compound	symmetry	theory	remark	result	measured
Cl6 Fe1 K2	No. 225	GGA-PBE	-	largest atomic magnetic moment 3.27 μB; J_s 0.19 T	-
Ag1 F3 Mn1	No. 74	r2SCAN+U	-	largest atomic magnetic moment 4.25 μB; J_s 0.00 T; min(E_non-FM) − E_FM -24 meV per magnetic atom	-
MnRuAs	P4/nmm	r²SCAN	-	largest atomic magnetic moment 3.95 μB; J_s 0.00 T; spin polarization ratio at the Fermi energy (absolute value) 0.0 %; min(E_non-FM) − E_FM -47 meV per magnetic atom	MnRuAs (P-62m): saturation moment per atom 1.32 μB (powder, saturation magnetization)
Mn2 O8 Sr3	No. 44	r2SCAN+U	-	largest atomic magnetic moment 1.73 μB; J_s 0.25 T; min(E_non-FM) − E_FM 1 meV per magnetic atom	-
BaRu(CN)2	P21/m	r²SCAN	the magnetic order is undecided	largest atomic magnetic moment 0.39 μB; J_s 0.05 T; spin polarization ratio at the Fermi energy (absolute value) 35 %; min(E_non-FM) − E_FM 0.0 meV per magnetic atom	-
Ca1 F6 Li1 Ti1	No. 163	r²SCAN	-	largest atomic magnetic moment 0.71 μB; J_s 0.10 T; min(E_non-FM) − E_FM 0.0 meV per magnetic atom	-
Cr1 S3 U1	No. 62	r²SCAN	-	largest atomic magnetic moment 3.13 μB; J_s 0.71 T; spin polarization ratio at the Fermi energy (absolute value) 100 %; min(E_non-FM) − E_FM 15 meV per magnetic atom	-
Li12 N2 O5	No. 47	r²SCAN	-	largest atomic magnetic moment 0.35 μB; J_s 0.00 T; min(E_non-FM) − E_FM -84.3 meV per magnetic atom	-